| Compound | Symmetry | Case | lab value | Functional | Remark | Computed E_g [eV] |
|---|---|---|---|---|---|---|
| Sr4HgCdGe2 | R-3m | - | - | PW91 | - | 0.0 |
| InGaAlP₃ | No. 156 | - | - | HSE06@PBE | - | 1.7 |
| GaAl₃O₆ | No. 8 | ε_[001] = +1.6%, uniaxial | GaAl3O6 (alloy, R-3c): band gap 7.88 eV (film, XPS energy-loss onset) | HSE06@PBE | - | 5.6 |
| ZnS₂O₅ | No. 60 | in the ZnSe₂O₅ lattice | - | hybrid DFT (HSE06) | - | 4.5 |
| GeSiO4 | Cmmm | +1% biaxial strain in the (100) plane | - | DFT (PBE) | - | 2.4 |
| Mo₃CrN₄ | No. 164 | ε_[11̄00] = -0.8%, uniaxial | - | PBE+rVV10L | - | 0.0 |
| PbTi2SiO6 | P4mm | - | - | DFT (r2SCAN) | - | 0.3 |
| TaNbO₅ | No. 6 | - | - | DFT (PBEsol) | - | 1.9 |
| WVSe₄ | No. 187 | in the WVS₄ lattice | - | PBE+D3(BJ) | - | 0.0 |
| Hf2ZrSnO8 | P1 | +1.6% uniaxial strain along [001] | - | HSE06@PBE | - | 5.3 |
| Sn₃GeO₈ | No. 71 | +2.25% [010]/[100] shear strain | - | HSE06@PBE | - | 2.4 |
| BiSb3Te6 | R3m | -1.5% biaxial strain in the (0001) plane | unstrained BiSb3Te6 (alloy, R-3m): band gap 0.17 eV (FTIR absorption edge) | PBE+D3(BJ) | doubtful: the gap is so narrow that the bands may be crossed or inverted | 0.0 |